DFT results

crystal  space group  case  theory  remark  result  measured
B1 InN  -  -  DFT (PBE)  -  volume per atom 13.0 Å³ per atom  InN (P63mc): volume = 15.39 Å³/atom (diffraction)
HfTiS4  P2/m  -  rev-vdW-DF2  -  calculated E<sub>g</sub> 0.15 eV  -
Sr<sub>2</sub>FeCoO<sub>6</sub>  Fm-3m  neutral Sr vacancy (VSr), calculated in a cell of 40 atoms  DFT-LDA  -  spin polarisation near the Fermi level -42.20 %; maximum atom-resolved spin moment 2.303 Bohr magnetons  -
AlPO<sub>4</sub>  P2<sub>1</sub>  (001)-oriented surface, film thickness 9.0 Å  PBE+D3  -  electron affinity χ 4.11 eV  -
ordered Zr<sub>0.5</sub>Ti<sub>0.5</sub>Se<sub>2</sub>  P2/m  nanosheet, number of layers: 1  r2SCAN+SOC  doubtful: it includes the strain energy of another functional's geometry  formation energy from the elements -1.39 eV per atom  -
CoSi<sub>2</sub>  R-3m  Co-site Al (AlCo), doped at 1 in 8, biaxially strained by -2.25% in the (111) plane  SevenNet-l3i5 (machine-learned potential)  -  substitution energy 2.63 eV  -
ordered Ge<sub>0.5</sub>Si<sub>0.5</sub>O<sub>2</sub>  P2<sub>1</sub>/c  (010)-oriented surface, film thickness 8.7 Å  HSE06@PBE  -  electron affinity χ 5.21 eV  -
GaBP<sub>2</sub>  P3m1  Ga-site Mg (MgGa), on 1 of 9 sublattice sites  DFT (PBEsol)  -  substitution energy 0.62 eV  -
ordered Si<sub>0.375</sub>Ge<sub>0.625</sub>  P-43m  -  r2SCAN meta-GGA  -  isotropic shear modulus μ (Hill approximation) 61.62 GPa; Young's modulus E in the Hill approximation 147.5 GPa; ν<sub>H</sub> 0.197; Vickers hardness (empirical model) 9.305 GPa; polycrystalline P-wave velocity 6.173 km s⁻¹; speed of sound (shear waves, polycrystal) 3.792 km s⁻¹  -
In<sub>3</sub>PAsSb  P3m1  -  PET-OMAD-S (machine-learned potential)  -  lowest q = 0 optical phonon frequency ν<sub>opt</sub> (minus sign if imaginary) 33.99 cm-1  -
Nb<sub>3</sub>S<sub>4</sub>  P6<sub>3</sub>/m  (0001)-oriented surface, film thickness 5.0 Å  r2SCAN meta-GGA  -  mean NN distance 2.408 Å; film thickness measured between the outermost atomic centers 4.151 Å; shortest interatomic distance d<sub>min</sub> 2.310 Å  -
Hf4N3  R3m  -  r2SCAN meta-GGA  -  N(E) within ~0.2 eV of E<sub>F</sub> 0.584 states/eV per atom  -